First-principles data

Calculations on a substitutional germanium impurity at the boron site (site 2 of 2) in ZnLiBO3 [P-1] (1 in 8) with PBE0 (remark: doubtful) yield a calculated largest spacing between adjacent energy levels near the Fermi level of 2.862 eV.
Calculations on a substitutional rhenium impurity at the scandium site in zircon VScO4 (1 in 6) with HSE06 (remark: doubtful) yield a calculated largest spacing between adjacent energy levels near the Fermi level of 1.109 eV, a calculated energy gap between occupied and unoccupied states of 1.004 eV, a net magnetic moment of the simulation cell (spin only) of 2 μB and a largest on-site spin moment of 2.352 μB. In the lab, undoped VScO4 (I41/amd) shows an optical gap of 3.49 eV (77 K, lowest band of the luminescence excitation spectrum).
Calculations on a neutral missing sulfur atom (site 6 of 7) in Zn7MgS7Te [P1] (32-atom cell) with HSE06 yield a calculated largest spacing between adjacent energy levels near the Fermi level of 2.245 eV and a calculated energy gap between occupied and unoccupied states of 2.245 eV.
Calculations on a substitutional iridium impurity at the niobium site in Nb2BaO6 [Pbam] (1 in 8) with HISS yield a calculated largest spacing between adjacent energy levels near the Fermi level of 2.372 eV, a calculated energy gap between occupied and unoccupied states of 2.372 eV, a net magnetic moment of the simulation cell (spin only) of 2 μB and a largest on-site spin moment of 1.059 μB. When undoped Nb2BaO6 (C2221) is measured, the band gap is 3.84 eV (powder, diffuse reflectance).
Calculations on a substitutional mercury impurity at the cadmium site in Zn3CdTe4 [P1] (1 in 4) with evGW0@r2SCAN yield a calculated largest spacing between adjacent energy levels near the Fermi level of 1.958 eV and a calculated energy gap between occupied and unoccupied states of 1.958 eV.
Calculations on a substitutional chlorine impurity at the oxygen site (site 5 of 8) in SnHf2GeO8 [Pm] (1 in 16) with HSE06 yield a calculated largest spacing between adjacent energy levels near the Fermi level of 2.957 eV and a calculated energy gap between occupied and unoccupied states of 0.000 eV.
Calculations on a substitutional germanium impurity at the tellurium site in tetradymite-type Bi2Te2Se (1 in 14) with r2SCAN+D3(BJ) yield a calculated largest spacing between adjacent energy levels near the Fermi level of 0.260 eV and a calculated energy gap between occupied and unoccupied states of 0.197 eV. As measured, undoped Bi2Te2Se (kawazulite, rhombohedral tetradymite-type, R-3m) has a band gap of 0.3 eV (single crystal, 295 K, infrared reflectance with Kramers-Kronig analysis).
Calculations on a neutral missing silicon atom in TiMg2SiN4 [Pmn21] (32-atom cell) with DD-r2SCANH yield a calculated largest spacing between adjacent energy levels near the Fermi level of 1.609 eV, a calculated energy gap between occupied and unoccupied states of 1.530 eV, a net magnetic moment of the simulation cell (spin only) of 4 μB and a largest on-site spin moment of 0.679 μB.
Calculations on a substitutional hafnium impurity at the copper site in triclinic WCuO4 [P-1] (1 in 4) with HSE06 (remark: not the ground state) yield a calculated largest spacing between adjacent energy levels near the Fermi level of 0.915 eV, a calculated energy gap between occupied and unoccupied states of 0.894 eV, a net magnetic moment of the simulation cell (spin only) of 1 μB and a largest on-site spin moment of 0.807 μB. As measured, undoped WCuO4 (P-1) has a band gap of 2.3 eV.
With r2SCAN+rVV10, we obtain for cinnabar (HgS) a calculated largest spacing between adjacent energy levels near the Fermi level of 1.640 eV and a calculated energy gap between occupied and unoccupied states of 1.640 eV. Measurements on it find a band gap of 2.0 eV (hexagonal, 300 K).
Calculations on Y3LaO6 [R3] with HISS yield a calculated largest spacing between adjacent energy levels near the Fermi level of 6.576 eV and a calculated energy gap between occupied and unoccupied states of 6.576 eV.
With HSE06, we obtain for a neutral Zn-on-Mg antisite in MgZnS2 [Pna21] (32-atom cell) a calculated largest spacing between adjacent energy levels near the Fermi level of 3.833 eV and a calculated energy gap between occupied and unoccupied states of 3.833 eV.
Calculations on Pb substituting for Ta in double perovskite Sr2AlTaO6 [Fm-3m] (1 in 4) with PBEsol yield a calculated largest spacing between adjacent energy levels near the Fermi level of 3.271 eV and a calculated energy gap between occupied and unoccupied states of 0.000 eV.
Calculations on a substitutional arsenic impurity at the oxygen site (3-fold site) in cotunnite HfO2 [Pnma] (1 in 16) with DD-PBE0 yield a calculated largest spacing between adjacent energy levels near the Fermi level of 1.760 eV, a calculated energy gap between occupied and unoccupied states of 1.760 eV, a net magnetic moment of the simulation cell (spin only) of 1 μB and a largest on-site spin moment of 0.390 μB. As measured, undoped HfO2 (monoclinic, P21/c) has a band gap of 6.0 eV (approximate).
With r2SCAN+D3(BJ)-ATM+SOC, we obtain for B-Nb2O5 a calculated largest spacing between adjacent energy levels near the Fermi level of 3.076 eV and a calculated energy gap between occupied and unoccupied states of 3.076 eV. As measured, Nb2O5 (amorphous) has a band gap of 3.4 eV.
With r2SCAN+D4, we obtain for a substitutional silicon impurity at the boron site (site 5 of 5) in kurgantaite CaSrH2B5O10Cl (1 in 10) a calculated largest spacing between adjacent energy levels near the Fermi level of 3.289 eV and a calculated energy gap between occupied and unoccupied states of 1.571 eV.
Calculations on a substitutional lead impurity at the silver site in Ag2KRbTe2 [P-3m1] (1 in 8) with AM05 (remark: doubtful: the moment doesn't fit the electron count, so bands are partly filled on this k-mesh) yield a calculated largest spacing between adjacent energy levels near the Fermi level of 0.284 eV and a calculated energy gap between occupied and unoccupied states of 0.000 eV.
Calculations on LiCl2 [P-1] with GW (G0W0@r2SCAN) yield a calculated largest spacing between adjacent energy levels near the Fermi level of 5.894 eV and a calculated energy gap between occupied and unoccupied states of 5.894 eV.
Calculations on a neutral phosphorus antisite on the indium site in GaIn4P5 [I-4] (30-atom cell) with DD-r2SCANH yield a calculated largest spacing between adjacent energy levels near the Fermi level of 0.966 eV and a calculated energy gap between occupied and unoccupied states of 0.966 eV. In the lab, undoped Ga0.2In0.8P (alloy, F-43m) shows a band gap of 1.54 eV (single crystal, 300 K, direct, absorption).
Calculations on a neutral antimony antisite on the aluminum site (next to 4 Sb) in Al5PSb4 [I-4] (40-atom cell) with r2SCAN+D3(BJ)-ATM yield a calculated largest spacing between adjacent energy levels near the Fermi level of 0.900 eV and a calculated energy gap between occupied and unoccupied states of 0.356 eV.
Calculations on Sb substituting for Cd (next to 4 Se) in Cd3Se2Te [P31m] (1 in 18) with HSE06 (remark: doubtful) yield a calculated largest spacing between adjacent energy levels near the Fermi level of 0.740 eV.
Calculations on AgFeS2 [I-42d] with HSE06 yield a calculated largest spacing between adjacent energy levels near the Fermi level of 1.914 eV, a calculated energy gap between occupied and unoccupied states of 1.914 eV and a largest on-site spin moment of 3.793 μB. In experiments on AgFeS2 (I-42d), the band gap is 0.88 eV (nanostructure, optical measurements on nanowire ensembles).
Calculations on a sheet of At2Br with HSE12s (remark: doubtful: it relaxed to a cell whose proportions differ from the given one's by over 8%) yield a calculated largest spacing between adjacent energy levels near the Fermi level of 2.281 eV and a calculated energy gap between occupied and unoccupied states of 2.281 eV.
Calculations on a substitutional lanthanum impurity at the titanium site in anatase TiO2 (1 in 10) with HSE06 yield a calculated largest spacing between adjacent energy levels near the Fermi level of 2.532 eV, a calculated energy gap between occupied and unoccupied states of 0.456 eV, a net magnetic moment of the simulation cell (spin only) of 1 μB and a largest on-site spin moment of 0.237 μB. As measured, undoped TiO2 (anatase, I41/amd) has a band gap of 3.2 eV.